Calculations on TaNb2WSe8 (space group Pmm2) with LDA yield an electronic DOS in a window of about ±0.4 eV centered on the Fermi energy of 0.582 states/eV per atom.

With r²SCAN, we obtain for Cs2 Cu1 F6 Rh1 (space group Fm-3m) (remark: doubtful) a harmonic mean of the directional hole effective masses of 1.227 m_0.

With r²SCAN, we obtain for Fe2 Ni1 Pt1 Sn4 Ta4 (space group I-4) a bulk elastic modulus of 177 GPa.

With LDA, we obtain for Fe4 Hf1 Ti1 (space group P-3m1) an electronic DOS in a window of about ±0.4 eV centered on the Fermi energy of 1.218 states/eV per atom, a near-EF spin polarization of -9.09 % and a maximum atom-resolved spin moment of 1.604 Bohr magnetons.

With PBEsol, we obtain for Fe2 P4 Rh1 Ru1 (space group Pm) a cell volume per atom of 12.2 Å³ per atom.

With r²SCAN, we obtain for Co1 Ni1 Si2 (space group P21) a cell volume per atom of 10.8 Å³ per atom.

Calculations on Pd1 Se2 (space group P21/c) (-1% (010) biaxial strain) with r2SCAN+rVV10 yield a cell volume per atom of 21.6 Å³ per atom. When unstrained Pd1 Se2 (Pbca) is measured, the volume is 21.20 Å³/atom (diffraction).

Calculations on La2Cr2CSi2 (space group I4/mmm) with PET-OMat-S (machine-learned potential) yield a bulk elastic modulus of 72 GPa.

Calculations on sigma-Ta2Al (space group P42/mnm) (+3.6% biaxial strain in the (110) plane) with PBEsol yield an electronic DOS in a window of about ±0.4 eV centered on the Fermi energy of 0.656 states/eV per atom, a strain energy Es of 43.27 meV per atom and an avg. in-plane stress (+ = tension) of 10.76 GPa.

With BEEF-vdW, we obtain for Lu1 S1 (space group P63/mmc) (remark: doubtful: it includes the strain energy of another functional's geometry) a heat of formation of -1.81 eV per atom. In experiments on Lu1 S1 (Fm-3m), the formation enthalpy is -416.6 kJ/mol (powder, 298 K, Knudsen effusion mass spectrometry with Gibbs-Duhem integration).

Calculations on W (uniaxially strained by -0.5% along [110]) with r²SCAN yield a theoretical energy band gap of 0.00 eV. Experimentally, unstrained W (Im-3m) has a band gap of 0 eV (a metal, no gap).

With PBEsol, we obtain for Al5 Co2 Ir2 Pt1 (space group C2/m) a heat of formation of -0.80 eV per atom.